Computed values

We ran HSE06 on K₂CuNbSe₄ (Fddd, #70) and found that its calculated minimum direct band gap is 2.70 eV and its calculated E_gap with SO coupling is 2.49 eV.
When Cu2ZnSnS4 (I-4) is measured, the thermal conductivity is 5.1 W/(m K) (single crystal, 295 K, 3-omega method). When kesterite-type Cu₂ZnSnS₄ (temperature: 300) is calculated with HSE06, the HSE06 κ_ph(300 K) along the crystallographic c axis from the Peierls–Boltzmann equation is 8.91 W m-1 K-1.